AgLa<sub>2</sub>Sr [#99] by SG4 (remark: without LO-TO splitting) -> top zone-centre optical mode 110 cm-1
BaS<sub>2</sub> [#71] by r²SCAN (remark: without LO-TO splitting) -> top zone-centre optical mode 487 cm-1 [experimental value: BaS2 (C2/c): highest zone-centre phonon = 474 cm⁻¹ (nanostructure, Raman)]